| Formula | Space group | System | lab value | Method | Result |
|---|---|---|---|---|---|
| CaZr2MoIn2 | P4/mmm | spin-orbit: if heavy | - | r2SCAN with the coupling to phonons | Sommerfeld constant from r2SCAN with any spin-orbit coupling correction included 12.16 mJ/(mol K²) |
| Hg₂Ge₂AsP₃ | #5 | - | - | DFT-r2SCAN | phonon mean-free-path at a normalised accumulated thermal conductivity of 0.5 at room temperature (Peierls–Boltzmann equation, r²SCAN) 48.3 nm; proportion of heat-carrying phonon scattering due to four-phonon interactions in an r2SCAN BTE calculation at room temperature 21.4 % |
| SrLaC₄ | #13 | (111) surface | - | DFT-r2SCAN | E_surf 0.6 J/m2 |
| Sc3Te2S2 | C2/m | - | - | DFT-r2SCAN | mass density 4.52 g/cm³; energy above the lowest-energy combination of other phases 51 meV atom⁻¹; cohesive energy 5.00 eV/atom; density of states at the Fermi level 0.30 per eV per atom |
| CdTiO3 | R3c | - | - | HSE06, on the structure from r2SCAN, of the electrons alone, at long wavelengths | Δn (HSE06) 0.148; index of refraction calculated with HSE06 2.268 |
| PtAsP | #198 | - | - | r2SCAN+rVV10, without spin-orbit coupling, at 300 K | electron DOS mass 0.67 m_e; m*_DOS,h 1.32 m_e |
| paraelectric LiNbO₃ | #167 | wavelength: 193 | LiNbO3 (R3c): electronic permittivity = 4.5 (single crystal, at 1060 nm, square of refractive index at 1.06 um) | HSE06 with independent particles | optical absorption coefficient at 193 nm (HSE06 bands) 109.38 per μm; electronic contribution to the relative permittivity from HSE06 bands at the independent-particle level 4.81; HSE06 Abbe number 20.0 |
| Ba3MgHf6Ta2O21 | P63/mcm | - | - | DFT-r2SCAN | atomic volume 14 A^3/atom |
| Sc3O2N | P-3m1 | - | - | anisotropic Eliashberg theory in r2SCAN | anisotropic Migdal–Eliashberg critical temperature T_c calculated with r²SCAN 6.1 K |
| La₆TiRu₂N₉ | #71 | (001) surface | - | DFT-r2SCAN | workfunction 2.4 eV |
| WO₃ | #160 | - | WO3 (P21/c): volume = 13.22 Å³/atom (diffraction) | DFT-r2SCAN | atomic volume 14 A^3/atom |
| AgZnInTe₃ | #8 | - | - | r2SCAN+rVV10 | magnetic moment 0.0 μ_B/atom |
| BaHfS3 | P63/mmc | - | - | DFT-r2SCAN | E_form -2.1 eV/atom |
| Hf₂TeO₆ | #162 | - | - | r2SCAN+rVV10 | mass density 8.40 g/cm³; energy above the lowest-energy combination of other phases 228 meV atom⁻¹; cohesive energy 6.41 eV/atom |
| Ta₃W₄GeSi₁₃ | #107 | - | - | r2SCAN+rVV10, with independent particles | film extinction coefficient at 365 nm 2.49; thin-film refractive index (n) at λ = 365 nm 3.99 |
| KAu₈Ga₁₄ | #107 | - | - | r2SCAN+rVV10 | calculated E_g 0.0 eV |
| ScNbO₄ | #109 | - | - | DFT-r2SCAN | electronic contribution to the dielectric constant 5.20; frequency of the softest optical mode at the Brillouin-zone center 85 cm⁻¹; max. Gamma-point phonon frequency (incl. LO/TO splitting) 835 cm⁻¹; average polar-mode frequency ⟨ω⟩ 103 cm⁻¹ |
| PdV₄O₉ | #85 | - | - | r2SCAN+U | atomic volume 11 A^3/atom |
| Mg₄VO₅ | #164 | temperature: 300 | - | DFT-HSE06 | fraction of the scattering of heat-carrying phonons arising from four-phonon (4ph) processes in an HSE06 Boltzmann transport calculation at room temperature 11.2 %; phonon MFP at 50% of cumulative κ_L at room temperature from the HSE06 Boltzmann transport equation 20.6 nm; HSE06 isotope effect P = κ_pure/κ_nat − 1 on the lattice thermal conductivity at room temperature 8.7 % |
| Fe₇Ga₄Al₂₀ | #200 | (100) surface, spin polarization neglected | - | DFT-r2SCAN | E_surf 1.6 J/m2 |
| Nb2B2C | R-3m | - | - | PBEsol with the coupling to phonons | linear specific heat coefficient 7.64 mJ/(mol K²) |
| Tl₃AsSe₃ | #160 | - | - | r2SCAN+rVV10 | magnetic moment 0.0 μ_B/atom |
| double perovskite Ba₂ErRuO₆ | - | - | - | DFT-r2SCAN | mass density 7.39 g/cm³; energy above the lowest-energy combination of other phases -76 meV atom⁻¹ |
| NiMn₄O₅ | #166 | - | - | r2SCAN+U | bulk modulus B_0 170 GPa |
| Ni₂MnO₄ | #65 | - | - | r2SCAN+U | E_form -1.5 eV/atom |
| (Se4S2)(Se6)2 | P-1 | - | - | DFT-r2SCAN | E_form 0.0 eV/atom |
| BaV₂O₆ | #5 | - | BaV2O6 (C222): formation enthalpy = -2280 kJ/mol (298 K, thermochemical tables) | r2SCAN+U | E_form -2.7 eV/atom |
| TaReTe | F-43m | - | - | DFT-r2SCAN | bulk modulus B_0 190 GPa |
| AuOCl | #148 | - | - | DFT-r2SCAN | magnetic moment 0.0 μ_B/atom |
| MgPtIn | #216 | - | - | DFT-r2SCAN | bulk modulus B_0 93 GPa |
| ScPtZn | #63 | - | - | DFT-r2SCAN | electrical resistivity at 300 K 15 micro-ohm cm |
| La₄Si₂O₇S₃ | #141 | - | - | DFT-r2SCAN | E_form -3.2 eV/atom |